According to HSE06, Ho5O5Br3Cl2 (P4/nmm) (remark: 4f levels left out) has a theoretical minimum direct band gap of 5.66 eV.
As measured, Zn2NCl (Pna21) has a band gap of 3.21 eV. According to HSE06, Zn2NCl (No. 33) has a theoretical minimum direct band gap of 3.55 eV.
At the HSE06 level, sulvanite-type copper tantalum selenide (No. 215) shows a theoretical minimum direct band gap of 2.98 eV.
At the r²SCAN level, Y6UO12 (No. 148) shows a theoretical minimum direct band gap of 2.20 eV.
According to HSE06, CaI2 (I41/amd) has a theoretical minimum direct band gap of 4.67 eV.
According to r²SCAN+U, AlCrF6 (No. 148) has a theoretical minimum direct band gap of 3.86 eV.
According to HSE06, AgAl3Te5 (No. 1) has a theoretical minimum direct band gap of 2.45 eV.
At the HSE06 level, Ca2MgWO6 (P21/c) shows a theoretical minimum direct band gap of 5.05 eV, a mass density of 5.52 g/cm3 and an energy above the lowest-energy combination of other phases of -7 meV atom⁻¹.
At the r²SCAN+rVV10 level, Tl4SiS4 (No. 9) shows a theoretical minimum direct band gap of 2.32 eV.
According to PBE, Li2BeS2 (No. 115) has a theoretical minimum direct band gap of 2.56 eV.
According to r²SCAN+rVV10, BaAl4Te7 (Pmn21) has a theoretical minimum direct band gap of 1.86 eV.
Experimentally, LaGaO3 (Pnma) has a band gap of 4.4 eV. According to HSE06, rhombohedral LaGaO3 (R-3c) has a theoretical minimum direct band gap of 5.60 eV.
At the HSE06 level, Tl2InAlSe4 (I-42m) shows a theoretical minimum direct band gap of 1.12 eV.
At the HSE06 level, LaBiOSe2 (No. 164) shows a theoretical minimum direct band gap of 1.82 eV.
According to HSE06, MgScAlO4 (No. 160) has a theoretical minimum direct band gap of 6.12 eV.
At the HSE06 level, CdBrF (No. 59) shows a theoretical minimum direct band gap of 3.32 eV.
At the HSE06 level, MgGaSe2Br (No. 186) shows a theoretical minimum direct band gap of 1.98 eV.
At the PBE level, Rb6Pd2Pt (No. 164) shows a theoretical minimum direct band gap of 1.00 eV.
As measured, ZnSiAs2 (chalcopyrite, I-42d) has a smallest direct gap of 2.12 eV (300 K, A transition, pseudodirect material). At the HSE06 level, ZnSiAs2 (Pna21) shows a theoretical minimum direct band gap of 1.88 eV.
According to PBE, Cs5GdS4 (No. 18) has a theoretical minimum direct band gap of 2.06 eV.
According to HSE06, YCuCdTe3 (No. 160) has a theoretical minimum direct band gap of 1.94 eV.
At the HSE06 level, Li2MgSiSe4 (No. 31) shows a theoretical minimum direct band gap of 3.54 eV.
At the HSE06 level, Ba2MgF6 (No. 164) shows a theoretical minimum direct band gap of 9.84 eV.
At the HSE06 level, LuCl3 (R-3c) shows a theoretical minimum direct band gap of 6.37 eV.
At the HSE06 level, La3Mg2SbO9 (No. 1) shows a theoretical minimum direct band gap of 4.92 eV.
According to r²SCAN, Ca2MnTcO6 (C2/m) has a theoretical minimum direct band gap of 0.51 eV.
At the HSE06 level, HgTaBr7 (No. 1) shows a theoretical minimum direct band gap of 3.08 eV.
According to HSE06, NaPF6 (Fm-3m) has a theoretical minimum direct band gap of 9.80 eV.
At the r²SCANh level, SrPbTi2O6 (P4mm) shows a theoretical minimum direct band gap of 3.35 eV, a mass density of 6.62 g/cm3 and an energy above the lowest-energy combination of other phases of 10 meV atom⁻¹.
According to PBE, NdInF6 (Imma) (remark: 4f levels left out) has a theoretical minimum direct band gap of 5.66 eV.
At the HSE06 level, Sr2AuO2I (No. 166) shows a theoretical minimum direct band gap of 3.72 eV.
According to HSE06, LiCuS (No. 215) has a theoretical minimum direct band gap of 2.52 eV, a mass density of 3.90 g/cm3 and an energy above the lowest-energy combination of other phases of 19 meV atom⁻¹.